According to DFT-PBEsol, 10H-ZnS has a calculated band gap of 2.02 eV. In experiments on ZnS (β (cubic)), the band gap is 3.6 eV (direct).
At the optB88-vdW level, Y3TaO7 (C2221) shows a hole mass (harmonic mean over directions) of 1.873 m_e.
At the LAK level, monoclinic AlNbO4 (-1.2% strain applied along the [100] axis) shows an energy relative to the unstrained cell of 1.507 meV/atom and a uniaxial stress, positive in tension of -2.863 GPa.
At the DFT-PBEsol level, NaLi2F3 (P2/m) shows a lattice constant a of 5.234 Å, a lattice constant b of 3.008 Å, a lattice constant c of 7.402 Å, a density of 2.675 g/cm³, a mean distance to the nearest neighbour of 2.092 Å and a β of the conventional cell of 90.13 °.
At the optB88-vdW level, CaC2-type BaO2 (+1% strain applied along the [100] axis) shows a hole mass (harmonic mean over directions) of 3.022 m_e, an energy relative to the unstrained cell of 0.546 meV/atom and a uniaxial stress, positive in tension of 1.007 GPa.
At the PBE0 level, YScO3 (P3m1) (at the lattice parameters of InScO3) shows a calculated smallest direct gap of 6.738 eV.
According to SevenNet-l3i5 (machine-learned potential), Hf2Zr3O10 (C2/m) has a volume of 11.2 Å³ per atom.
At the DFT-PBEsol level, Co2Pt3Al5 (Cmmm) (at the lattice parameters of Co2Ni3Al5) shows a calculated band gap of 0.00 eV.
At the PBE+D4 level, KHgBr3 (R-3c) shows a formation energy of -1.19 eV per atom. Experimentally, KHgBr3 (phase not stated) has a formation enthalpy of -1.1405 eV/atom.
At the PBE0 level, 2H-WSe2 (P63/mmc) (-1% isotropic strain within the (0001) plane) shows a calculated band gap of 2.04 eV. In the lab, unstrained WSe2 (2H, P63/mmc) shows a band gap of 1.2 eV.
According to r2SCAN+rVV10, ScInSe2Te (R3m) has a calculated smallest direct gap of 1.552 eV.
According to DFT-PBEsol, alpha-GeTe (R3m) (-0.8% biaxial strain in the (11-20) plane) has a calculated smallest direct gap of 0.466 eV.
According to GFN1-xTB (tight binding), cubic AlP has a volume of 21.5 Å³ per atom.
According to vdW-DF2, Mn2NiCd (P4/mmm) (at the lattice parameters of Mn2NiAg) has a net magnetic moment of 1.97 μB per atom.
At the DFT (r2SCAN) level, Si3C2Ge (Cmc21) shows a density of states within about 0.4 eV of the Fermi level of 0.164 states/eV per atom.
According to DFT-PBEsol, Sr3ZrTi2O9 (P-3m1) (+0.75% shear deformation between [11-20] and [0001]) has a mean electron effective mass of 0.58 electron masses.